Br5 Cs2 Ge1 I1 (space group No. 107) by DFT-PBEsol => formation energy per atom -1.26 eV per atom
Ga1 Ge1 Pt2 Sr1 (space group No. 129) by DFT-HSE06 (remark: doubtful: it includes the strain energy of another functional's geometry) => formation energy per atom -0.91 eV per atom
Nb5 Ta2 V5 (space group No. 10) by DFT-r2SCAN => formation energy per atom 0.08 eV per atom
Ca2Pd2In3 (space group C2/m) by r2SCAN+D3(BJ)-ATM => formation energy per atom -0.71 eV per atom
SrAsP2 (space group P-1) by OFR2 => formation energy per atom -0.68 eV per atom
TiMo2 (space group I4/mmm) by DFT-r2SCAN => formation energy per atom -0.16 eV per atom
Cd5 S5 Se1 Zn1 (space group No. 8) by r2SCAN+rVV10 => formation energy per atom -0.84 eV per atom
Pd6 Sb2 Si1 (space group No. 189) by r2SCAN+SOC (remark: doubtful: it includes the strain energy of another functional's geometry) => formation energy per atom -0.53 eV per atom
Ca2 H1 N1 (space group No. 227) by MS2 => formation energy per atom -0.86 eV per atom
Ni4 Te6 Ti1 Zr1 (space group No. 6) by rev-vdW-DF2 => formation energy per atom -0.50 eV per atom
HfPtAl (space group P-62m) by rev-vdW-DF2 (remark: doubtful: it includes the strain energy of another functional's geometry) => formation energy per atom -1.06 eV per atom
Fe1 Ga3 (space group No. 136) by DFT-PBEsol => formation energy per atom -0.28 eV per atom [measured: formation enthalpy -99.2 kJ/mol (powder, 298 K, direct synthesis calorimetry)]
Ag1 Ca1 Sr1 (space group No. 12) by r2SCAN+SOC => formation energy per atom -0.21 eV per atom
MoCrAs3P (space group Cm) by PET-OMat-S (machine-learned potential) => formation energy per atom -0.25 eV per atom
S2 Sb1 (space group No. 12), two-dimensional crystal, 1 layer by r2SCAN+D4 (remark: doubtful: it includes the strain energy of another functional's geometry) => formation energy per atom -0.17 eV per atom
In5GaN3PAs2 (space group Cm) by DFT-HSE06 (remark: doubtful: it includes the strain energy of another functional's geometry) => formation energy per atom 0.00 eV per atom
Al2 B2 Ni1 (space group No. 127) by PET-OMat-S (machine-learned potential) => formation energy per atom -0.18 eV per atom
Al3 Ni1 Y1 (space group No. 62) by DFT-r2SCAN => formation energy per atom -0.64 eV per atom [measured: formation enthalpy -299 kJ/mol (high-temperature direct synthesis calorimetry)]
B2 Co1 Mo2 (space group No. 71) by r2SCAN+rVV10 => formation energy per atom -0.48 eV per atom
Au1 Sb1 (space group No. 62) by r2SCAN-L (remark: doubtful: it includes the strain energy of another functional's geometry) => formation energy per atom 0.06 eV per atom
Co2 Nb1 Si4 Ta3 (space group No. 5) by DFT-PBEsol (remark: doubtful: it relaxed to a cell whose proportions differ from the given one's by over 8%) => formation energy per atom -0.73 eV per atom
F2 Mo1 O8 P2 W1 (space group No. 2) by DFT-r2SCAN (remark: doubtful: it includes the strain energy of another functional's geometry) => formation energy per atom -2.31 eV per atom
SbNS (space group P21/c) by rev-vdW-DF2 => formation energy per atom -0.12 eV per atom
Be6 Hg2 Mg3 Te12 Zn1 (space group No. 8) by MACE-MPA-0 (machine-learned potential) => formation energy per atom -0.40 eV per atom
Bi1 K1 S1 Se1 (space group No. 160) by r2SCAN+rVV10 => formation energy per atom -0.96 eV per atom
Ba2Mg6SiGe2 (space group Amm2) by DFT-HSE06 (remark: doubtful: it includes the strain energy of another functional's geometry) => formation energy per atom -0.34 eV per atom
C5 Mo2 Ta4 (space group No. 5) by r2SCAN+rVV10 => formation energy per atom -0.53 eV per atom
La3PdGa3Ge2 (space group P-62m) by DFT-HSE06 => formation energy per atom -0.87 eV per atom
ordered Ta₀.₅Nb₀.₅P (space group No. 7) by DFT-PBEsol => formation energy per atom -1.07 eV per atom
Co2 Cu1 Ti3 (space group No. 123) by DFT-r2SCAN (remark: doubtful: it includes the strain energy of another functional's geometry) => formation energy per atom -0.28 eV per atom
Cd2Hg2ZnSe4S (space group Cm) by DFT-HSE06 => formation energy per atom -0.58 eV per atom
NiPdF10 (space group P-1) by TM (remark: doubtful: it includes the strain energy of another functional's geometry) => formation energy per atom -1.08 eV per atom